Calculated properties

1. rock-salt PbSe in Fm-3m: PW91 mean atomic volume 30 A^3/atom [measured: volume 28.45 Å³/atom (120 K, diffraction)]
2. Ta2Nb2Mo2C3 in C2/m, +1.5% biaxial strain in the (001) plane: DFT-PBEsol mean atomic volume 13 A^3/atom
3. CoS in P6_3/mmc, under an applied pressure of 2 GPa: LAK mean atomic volume 13 A^3/atom [measured: CoS (P63/mmc) at ambient pressure: volume 12.66 Å³/atom (diffraction)]
4. Li2Ta2P3Cl3 in Amm2: PET-OMat-S (machine-learned potential) mean atomic volume 19 A^3/atom